RbAu₄In₆ in #187, neutral antisite gold on the indium sublattice (11-fold site), 33-atom cell; DFT (r2SCAN) (remark: doubtful); average DOS within approximately ±0.4 eV of the Fermi level: 0.302 states/eV per atom
VTiO₄ in #65; DFT-PBEsol; total magnetic moment per atom: 0.17 μB/atom
MgCdZn₂O₄(010) slab in #38, 8.0 Å film; PW91 (remark: doubtful: it includes the strain energy of another functional's geometry); surface energy per unit area: 2.11 J/m^2
YAlO3 in R-3c; SevenNet-l3i5 (machine-learned potential); atomic volume: 10.4 Å³/atom [expt.: YAlO3 (P63/mmc): volume 12.34 Å³/atom (diffraction)]
Fe₂CoNi in #123, neutral antisite nickel on the cobalt sublattice, 32-atom cell; DFT-PBEsol; mean outward relaxation of the nearest neighbours around the defect: 0.001 angstrom; largest atomic shift in the host crystal: 0.050 angstrom
CsCNO in Pnma, (100) surface, 11.7 Å film; DFT-PBEsol; ionisation energy: 5.83 eV
WTeSe in #12, isolated sheet, 1 layer; rev-vdW-DF2; orientationally averaged effective hole mass (harmonic average): 0.441 m_0
Fe, thin (001)-oriented layer, about 14 Å thick; DFT-PBEsol (remark: doubtful); total magnetic moment per atom: 1.21 μB/atom
antifluorite Na₂Se(110) slab, 19.3 Å film; HSE06@PBE; calculated VBM–CBM gap: 2.83 eV
Li₄NF in #88, oxygen-on-nitrogen substitution, 1 in 8; mBJ (remark: doubtful: the moment doesn't fit the electron count, so bands are partly filled on this k-mesh); calculated maximum bandgap in the neighbourhood of the Fermi energy: 3.396 eV; calculated energy of the lowest unoccupied state relative to the highest occupied state: 0.000 eV
HfNbCN(110) slab in #123, 11.2 Å film; PET-OMat-S (machine-learned potential); surface energy per unit area: 1.20 J/m^2
InGa₅Te₆ in #8, isolated sheet, 2 layers; PBE+D3(BJ); ⟨dNN⟩: 2.592 angstrom; thickness excluding van der Waals radii: 13.15 angstrom; average interlayer spacing: 7.448 angstrom
YSc3InN5 in Cm, neutral Sc vacancy (site 1 of 3), 30-atom cell; DFT-PBEsol; mean outward relaxation of the nearest neighbours around the defect: 0.183 angstrom; largest atomic shift in the host crystal: 0.243 angstrom
Ag6Al5InO12 in P-31m; DFT-PBEsol; average electron effective mass: 0.46 m_0
V₂HfMoO₈ in #65, nickel-on-vanadium substitution, 1 in 4; DFT-PBE; degree of spin polarisation around EF: 49.05 %; maximum local spin moment: 1.294 μ_B
stishovite (SiO2) in P42/mnm, (001) surface, 8.0 Å film; DFT (LDA); surface energy per unit area: 3.05 J/m^2 [expt.: SiO2 (amorphous): mean surface energy 0.26 J/m² (siloxane (Si-O-Si) surface)]
Ni3Fe in Pmmn, (100) surface, 6.0 Å film; DFT-PBEsol; total magnetic moment per atom: 1.19 μB/atom
AlSb in #156, neutral hydrogen at an interstitial site, under +0.8% of biaxial strain in the (0001) plane, 36-atom cell, Al-rich; PET-OMat-S (machine-learned potential); defect formation enthalpy ΔHf: 1.01 eV
MoNbSe4 in P-6m2, W substituting for Mo, 1 in 4; optB88-vdW (remark: doubtful: it includes the strain energy of another functional's geometry); ΔE_sub: 0.34 eV
CoNiGeSi, thin (001)-oriented layer, about 9 Å thick (on the ordered crystal's own axes), with Ir for the outermost Co; DFT (r2SCAN); electron work function: 4.67 eV
CdSnSeTe(112̄0) slab in #160, 8.5 Å film; DFT (LDA); ionisation energy: 4.72 eV
TiRu₂Al in #123, neutral antisite ruthenium on the aluminum sublattice, 32-atom cell; DFT-PBEsol (remark: doubtful: the average over energy may be far from the value at the Fermi level itself, and can even change the other way); average DOS within approximately ±0.4 eV of the Fermi level: 0.564 states/eV per atom
Nb3Al5 in Pmmm, neutral Al vacancy (site 2 of 4), 32-atom cell; DFT-PBEsol; mean outward relaxation of the nearest neighbours around the defect: -0.043 angstrom; largest atomic shift in the host crystal: 0.127 angstrom
fcc Au(001) slab, 6.2 Å film; DFT-PBEsol; electron work function: 5.25 eV [expt.: work function 5.47 eV (fcc, single crystal, (001) face)]